Computed values

* Fe2CoPtB4 (Pm): WC DOS within ~0.2 eV of EF 0.514 states/eV per atom, spin polarisation of the electronic states near the Fermi level -48.04 %, largest local magnetic moment (spin contribution) 1.037 μB
* Pd2PtNiGe2 (P-6m2): DFT-PBE DOS within ~0.2 eV of EF 0.514 states/eV per atom
* Si4GeC3 (P-43m), -1% uniaxial strain along [111]: DFT-PBE (remark: doubtful) DOS within ~0.2 eV of EF 0.109 states/eV per atom
* SrFe2As2 (I4/mmm): WC (remark: doubtful) DOS within ~0.2 eV of EF 0.626 states/eV per atom
* Mn3PtNi2Sb3 (P3m1): DFT-PBE DOS within ~0.2 eV of EF 0.246 states/eV per atom, spin polarisation of the electronic states near the Fermi level 92.07 %, largest local magnetic moment (spin contribution) 3.663 μB
* ordered Hf0.5Ti0.5Si0.75Ge0.25 (Pm), +5.4% shear strain between [001] and [010]: DFT-PBE DOS within ~0.2 eV of EF 0.293 states/eV per atom, strain energy 20.81 meV per atom, shear stress component 7.497 GPa
* W2N (P-31m), +1% biaxial strain in the (0001) plane: optB88-vdW DOS within ~0.2 eV of EF 0.492 states/eV per atom, strain energy 1.931 meV per atom, avg. in-plane stress (+ = tension) 2.656 GPa
* Mn2CoPt (P4/mmm), on the lattice of Mn2CoNi: WC DOS within ~0.2 eV of EF 0.710 states/eV per atom, average band velocity magnitude at EF 3.236 10⁵ m/s, spin polarisation of the electronic states near the Fermi level 37.97 %, largest local magnetic moment (spin contribution) 3.188 μB
* antiperovskite Mn3GaC (Pm-3m): DFT (LDA) DOS within ~0.2 eV of EF 0.786 states/eV per atom, spin polarisation of the electronic states near the Fermi level -23.56 %, largest local magnetic moment (spin contribution) 1.203 μB [measured: ordered moment = 1.54 μB (powder, for Mn, 150 K, neutron diffraction)]
* Ni3Ag3Sn2 (Pm), +3% biaxial strain in the (001) plane: DFT (LDA) DOS within ~0.2 eV of EF 0.530 states/eV per atom, strain energy 18.73 meV per atom, avg. in-plane stress (+ = tension) 6.107 GPa
* hexagonal close-packed Li, +1.8% shear strain between [11-20] and [1-100]: DFT-PBE DOS within ~0.2 eV of EF 0.488 states/eV per atom, average band velocity magnitude at EF 7.614 10⁵ m/s, strain energy 0.161 meV per atom, shear stress component 0.124 GPa
* Ta2CN (P4/nmm), +3% biaxial strain in the (100) plane: DFT-PBE DOS within ~0.2 eV of EF 0.403 states/eV per atom, strain energy 32.37 meV per atom, avg. in-plane stress (+ = tension) 15.01 GPa
* MgInP2C2 (Pmm2), on the lattice of MgInB2C2: DFT (LDA) DOS within ~0.2 eV of EF 0.410 states/eV per atom
* AlSb (P4/nmm): rev-vdW-DF2 (remark: doubtful) DOS within ~0.2 eV of EF 0.552 states/eV per atom, average band velocity magnitude at EF 8.261 10⁵ m/s
* SrN2 (I4/mmm): DFT-r2SCAN DOS within ~0.2 eV of EF 0.500 states/eV per atom, average band velocity magnitude at EF 5.196 10⁵ m/s
* BeMn2S2Se (P3m1): DFT-PBE (remark: not the ground state) DOS within ~0.2 eV of EF 0.304 states/eV per atom, spin polarisation of the electronic states near the Fermi level -44.81 %, largest local magnetic moment (spin contribution) 4.279 μB
* ScInGa2Se6 (P-3m1): DFT (LDA) (remark: doubtful) DOS within ~0.2 eV of EF 0.298 states/eV per atom
* SnGe6Pb (P3m1), +2.25% biaxial strain in the (0001) plane: DFT-r2SCAN DOS within ~0.2 eV of EF 0.072 states/eV per atom, avg. in-plane stress (+ = tension) 2.700 GPa
* Ti2PtPdSi4 (Pm), at 10 GPa: DFT-PBE DOS within ~0.2 eV of EF 0.405 states/eV per atom
* PdCo2Pt3Ni2 (P4mm): DFT-r2SCAN DOS within ~0.2 eV of EF 0.944 states/eV per atom, spin polarisation of the electronic states near the Fermi level -66.46 %, largest local magnetic moment (spin contribution) 2.127 μB
* ZrGa3 (I4/mmm), on the lattice of TaGa3: DFT-r2SCAN DOS within ~0.2 eV of EF 0.248 states/eV per atom, average band velocity magnitude at EF 7.861 10⁵ m/s
* ordered W0.5Mo0.5N (P-3m1), +1% biaxial strain in the (0001) plane: WC DOS within ~0.2 eV of EF 0.432 states/eV per atom, average band velocity magnitude at EF 7.367 10⁵ m/s
* Co (Fm-3m): DFT-r2SCAN DOS within ~0.2 eV of EF 0.649 states/eV per atom, average band velocity magnitude at EF 5.397 10⁵ m/s, spin polarisation of the electronic states near the Fermi level -60.71 %, shear modulus (VRH average) 103.9 GPa, modulus of elasticity (Hill average) 267.0 GPa, elastic constant C11 279.6 GPa [measured: Young's modulus = 199.7 GPa (β (fcc), 298 K), C11 = 225 GPa (298 K); Co (P63/mmc): shear modulus = 77.47 GPa (polycrystal, averaged literature data, extrapolated to 0 K with empirical linear temperature law)]
* NbPtS4 (P2/m), at 1 GPa: GFN1-xTB (tight binding) DOS within ~0.2 eV of EF 0.878 states/eV per atom